Computed values

rhombohedral Ge1 Se2 Sn1 (R-3m, No. 166), -1% biaxial strain parallel to (0001); DFT-r2SCAN; energy relative to the unstrained cell: 1.461 meV/atom; mean in-plane stress, positive in tension: -0.959 GPa
monoclinic Al1 Ga2 In3 P6 (Cm, No. 8), [100] axis strained uniaxially by +2%; DFT-PBEsol; volume: 23 Å³/atom
monoclinic As4 Fe1 Mn3 (Pm, No. 6); SevenNet-l3i5 (machine-learned potential); shear modulus (Hill average): 49.20 GPa; Young's modulus (Hill average): 128.5 GPa; Poisson's ratio (Hill average): 0.306; longitudinal speed of sound in a polycrystal: 4.793 km/s; transverse speed of sound in a polycrystal: 2.536 km/s; elastic Debye temperature: 349.2 K
tetragonal Ge1 Ni1 Pt1 (I-4m2, No. 119), -2.25% biaxial strain parallel to (001); DFT-PBE; strain normal to the (001) plane: 3.655 %
orthorhombic Ge1 Ni1 Pd2 Pt2 (Pmmm, No. 47); DFT-PBEsol; energy of formation: -0.1 eV/atom
tetragonal Ca1 Mn1 Se2 (I41/amd, No. 141); r²SCAN+rVV10; net moment: 0.0 μB/atom
VO2(B) (C2/m); DFT (LDA); volume: 11 Å³/atom; vs observed: volume 11.42 Å³/atom (diffraction)
hexagonal As1 Ni6 P3 Sc1 (P-6m2, No. 187), [0001] axis strained uniaxially by +1.2%; DFT-PBEsol; density of states within about 0.4 eV of the Fermi level: 0.562 states/eV per atom
orthorhombic As1 S4 Ta1 (Cmmm, No. 65); DFT-PBE; lowest optical phonon at the zone centre (negative if imaginary): -125.5 cm⁻¹
FeNiB (Fmmm), -2% biaxial strain in the (010) plane; DFT-PBE; volume: 9 Å³/atom
AgMn4O8 (R-3m), +1.6% uniaxial strain along [11-20]; DFT-PBEsol; net moment: 0.8 μB/atom
Ti2Nb2VN5 (I4mm), -2% biaxial strain in the (100) plane; DFT-PBEsol; lattice constant c: 20.92 Å; density: 7.051 g/cm³; mean distance to the nearest neighbour: 2.059 Å; shortest distance from Nb to its first shell of neighbours: 2.059 Å; longest distance from Nb to its first shell of neighbours: 2.157 Å; strain normal to the (100) plane: 1.803 %